Simulation summary

Crystal	Symmetry	Case	Functional	Result	experiment
VSnS₂Se₂	-	two-dimensional (2D) nanosheet	DFT (PBEsol)	a-axis length 3.439 Å; lattice parameter b 6.469 Å; average distance from each atom to its closest neighbor 2.428 Å; distance between the outermost atomic planes 2.942 Å	-
orthorhombic IrRh	Pmmm	uniaxial strain ε = -1% along [001]	r2SCAN meta-GGA	a-axis length 2.710 Å; lattice parameter b 3.845 Å; lattice constant c 8.034 Å; theoretical density 17.56 g/cm³; average distance from each atom to its closest neighbor 2.670 Å; d_min(Rh–first shell) 2.668 Å	-
rhombohedral GdTi₃F₁₅	R3m	-	PBE+U	a-axis length 12.44 Å; lattice constant c 5.753 Å	-
Bi₂Se₃	-	two-dimensional (2D) nanosheet	r2SCAN meta-GGA	a-axis length 4.155 Å; average distance from each atom to its closest neighbor 2.903 Å; distance between the outermost atomic planes 6.997 Å	-
orthorhombic AgCuAs₂S₂	Pmn2₁	-1% equibiaxial strain in (010)	DFT (PBE)	a-axis length 3.854 Å; lattice parameter b 11.98 Å; lattice constant c 5.648 Å; theoretical density 4.906 g/cm³; average distance from each atom to its closest neighbor 2.325 Å; d_min(Cu–first shell) 2.321 Å	-
hexagonal TaReS₄	P6̄m2	at 1 GPa	rVV10	a-axis length 3.318 Å; lattice constant c 11.84 Å; theoretical density 7.285 g/cm³; average distance from each atom to its closest neighbor 2.454 Å; Ta-site bond length averaged over the 6 nearest neighbours 2.486 Å	-
Ba2TiSnO6	P4/mmm	-2% biaxial strain in the (110) plane	r2SCAN meta-GGA	a-axis length 5.729 Å; lattice constant c 3.997 Å; theoretical density 6.804 g/cm³; average distance from each atom to its closest neighbor 2.148 Å; d_min(Ti–first shell) 1.939 Å; largest Ti–ligand distance in the first coordination shell 2.012 Å	-
Mg3ZnO4	Pm-3m	at 5 GPa	DFT (PBEsol)	a-axis length 4.189 Å; theoretical density 4.571 g/cm³; average distance from each atom to its closest neighbor 2.094 Å; d_min(O–first shell) 2.094 Å; largest O–ligand distance in the first coordination shell 2.094 Å; dilatation ΔV/V -2.777 %	-
FeNiAs2O8	Pc	-	PBE+U	a-axis length 8.782 Å; lattice parameter b 5.377 Å; lattice constant c 9.096 Å; cell angle beta (conventional cell) 107.3 deg	-
Ru4PdNi3Si4	Pm	-1% uniaxial strain along [010]	r2SCAN meta-GGA	a-axis length 5.259 Å; lattice parameter b 3.891 Å; lattice constant c 7.271 Å; theoretical density 8.947 g/cm³; average distance from each atom to its closest neighbor 2.362 Å; d_min(Ru–first shell) 2.325 Å	-
monoclinic CuInW₂O₈	C2/c	-1.2% equibiaxial strain in (100)	DFT (PBEsol)	a-axis length 9.664 Å; lattice parameter b 11.49 Å; lattice constant c 4.920 Å; theoretical density 8.195 g/cm³; average distance from each atom to its closest neighbor 1.896 Å; d_min(In–first shell) 2.120 Å	CuInW2O8 (C2/c): a = 9.658, b = 11.65, c = 4.986 Å (X-ray diffraction, on the paper's own axes)
ZrTiO4	I-4m2	+3% biaxial strain in the (001) plane	DFT (PBE)	a-axis length 4.037 Å; lattice constant c 9.900 Å; theoretical density 4.181 g/cm³; average distance from each atom to its closest neighbor 2.010 Å; d_min(Ti–first shell) 1.962 Å; largest Ti–ligand distance in the first coordination shell 2.045 Å	unstrained ZrTiO4 (orthorhombic, Pbcn): density 5.15 g/cm³ (theoretical density from unit cell)
orthorhombic Ga₃PAsSb	Imm2	-	DFT (PBEsol)	a-axis length 4.057 Å; lattice parameter b 4.058 Å; lattice constant c 17.20 Å; theoretical density 5.124 g/cm³; average distance from each atom to its closest neighbor 2.455 Å; d_min(Ga–first shell) 2.406 Å	-
hexagonal BaVSe₃	-	AFM stacking of FM (0001) layers	DFT (PBE)	a-axis length 7.065 Å; lattice constant c 5.841 Å; theoretical density 5.593 g/cm³; average distance from each atom to its closest neighbor 2.723 Å	BaVSe3 (P63/mmc): a = 6.999, c = 5.862 Å (295 K)
Au3Sb	Pmm2	-	DFT (PBEsol)	a-axis length 3.413 Å; lattice parameter b 4.551 Å; lattice constant c 4.918 Å; theoretical density 15.49 g/cm³; average distance from each atom to its closest neighbor 2.893 Å; minimum Au–neighbor distance d_min 2.886 Å	-
HfTiO4	P-4m2	at 3 GPa	r2SCAN meta-GGA	a-axis length 3.464 Å; lattice constant c 5.116 Å; theoretical density 7.853 g/cm³; average distance from each atom to its closest neighbor 1.974 Å; d_min(Hf–first shell) 1.997 Å; largest Hf–ligand distance in the first coordination shell 1.997 Å	HfTiO4 (Pbcn) at ambient pressure: density 7.21 g/cm³
InSb	Pmmn	-	DFT (PBE)	a-axis length 5.581 Å; lattice parameter b 6.147 Å; lattice constant c 3.294 Å; theoretical density 6.952 g/cm³; average distance from each atom to its closest neighbor 3.073 Å	InSb (cubic -43m, F-43m): density 5770 kg/m³
tetragonal AgTe₂Se	I4/mmm	uniaxial strain ε = -4.5% along [001]	r2SCAN meta-GGA	a-axis length 5.899 Å; lattice constant c 5.861 Å; theoretical density 7.198 g/cm³; average distance from each atom to its closest neighbor 2.931 Å; d_min(Te–first shell) 2.931 Å; largest Te–ligand distance in the first coordination shell 2.950 Å	-
trigonal PtSeTe	P3m1	at 2 GPa	PBE+D3(BJ)	a-axis length 3.905 Å; lattice constant c 4.820 Å; theoretical density 10.48 g/cm³; average distance from each atom to its closest neighbor 2.600 Å	-
trigonal CdZnSeTe	P3m1	uniaxial strain ε = -3% along [11̄00]	DFT (PBE)	a-axis length 4.279 Å; lattice constant c 7.184 Å; theoretical density 5.485 g/cm³; average distance from each atom to its closest neighbor 2.568 Å; d_min(Se–first shell) 2.483 Å; largest Se–ligand distance in the first coordination shell 2.676 Å	-
monoclinic Sc₂InGaO₆	Cm	-	DFT (PBEsol)	a-axis length 11.38 Å; lattice parameter b 3.151 Å; lattice constant c 6.834 Å; theoretical density 5.203 g/cm³; average distance from each atom to its closest neighbor 1.997 Å; cell angle beta (conventional cell) 105.3 deg	-
monoclinic CoPd	C2/m	-	DFT (PBE)	a-axis length 8.946 Å; lattice parameter b 2.681 Å; lattice constant c 4.571 Å; theoretical density 10.29 g/cm³; average distance from each atom to its closest neighbor 2.539 Å; cell angle beta (conventional cell) 103.3 deg	-
orthorhombic PtNiSi₂	Pmc2₁	-1.6% equibiaxial strain in (100)	DFT (PBE)	a-axis length 3.535 Å; lattice parameter b 5.768 Å; lattice constant c 5.323 Å; theoretical density 9.482 g/cm³; average distance from each atom to its closest neighbor 2.328 Å; d_min(Pt–first shell) 2.389 Å	-
orthorhombic ZnSiO₃	Ibam	-0.75% equibiaxial strain in (001)	DFT (PBE)	a-axis length 9.399 Å; lattice parameter b 10.93 Å; lattice constant c 5.565 Å; theoretical density 3.287 g/cm³; average distance from each atom to its closest neighbor 1.699 Å; d_min(O–first shell) 1.632 Å	unstrained ZnSiO3 (ilmenite, R-3): density 5.253 g/cm³ (X-ray density, powder X-ray diffraction)
ZnAl	Cm	+0.5% biaxial strain in the (001) plane	DFT (PBE)	a-axis length 9.423 Å; lattice parameter b 2.847 Å; lattice constant c 7.945 Å; theoretical density 4.808 g/cm³; average distance from each atom to its closest neighbor 2.787 Å; d_min(Zn–first shell) 2.780 Å	-
rhombohedral Zn₂SnGeO₆	R3	at 4 GPa	DFT (PBEsol)	a-axis length 5.130 Å; lattice constant c 13.68 Å; theoretical density 6.679 g/cm³; average distance from each atom to its closest neighbor 1.939 Å; Zn-site bond length averaged over the 6 nearest neighbours 2.128 Å	-
trigonal Cd₂HgS₂Se	P3m1	-0.8% equibiaxial strain in (0001)	DFT (PBE)	a-axis length 4.229 Å; lattice constant c 10.54 Å; theoretical density 5.784 g/cm³; average distance from each atom to its closest neighbor 2.589 Å; d_min(S–first shell) 2.568 Å; largest S–ligand distance in the first coordination shell 2.582 Å	-
trigonal MoSTe	P3m1	+0.5% equibiaxial strain in (0001)	rev-vdW-DF2	a-axis length 3.375 Å; lattice constant c 26.36 Å; theoretical density 6.532 g/cm³; average distance from each atom to its closest neighbor 2.560 Å; d_min(S–first shell) 2.433 Å; largest S–ligand distance in the first coordination shell 2.459 Å	-
monoclinic Y₂TaNbO₈	C2	uniaxial strain ε = -1.5% along [010]	r2SCAN meta-GGA	a-axis length 7.049 Å; lattice parameter b 10.82 Å; lattice constant c 5.093 Å; theoretical density 6.579 g/cm³; average distance from each atom to its closest neighbor 1.960 Å; d_min(Ta–first shell) 1.869 Å	-
RbSrLaTeO6	F-43m	-	DFT (PBE)	a-axis length 8.623 Å; theoretical density 5.549 g/cm³; average distance from each atom to its closest neighbor 2.217 Å; d_min(Sr–first shell) 3.055 Å; largest Sr–ligand distance in the first coordination shell 3.055 Å	-
CuAu-ordered In₀.₅Ga₀.₅Sb	-	-0.5% equibiaxial strain in (001)	DFT-LDA	a-axis length 4.389 Å; lattice constant c 6.270 Å; theoretical density 5.886 g/cm³; average distance from each atom to its closest neighbor 2.668 Å; d_min(Ga–first shell) 2.638 Å; largest Ga–ligand distance in the first coordination shell 2.638 Å	-
tetragonal KLuCo₂F₈	I422	-	PBE+U	a-axis length 5.742 Å; lattice constant c 10.32 Å	-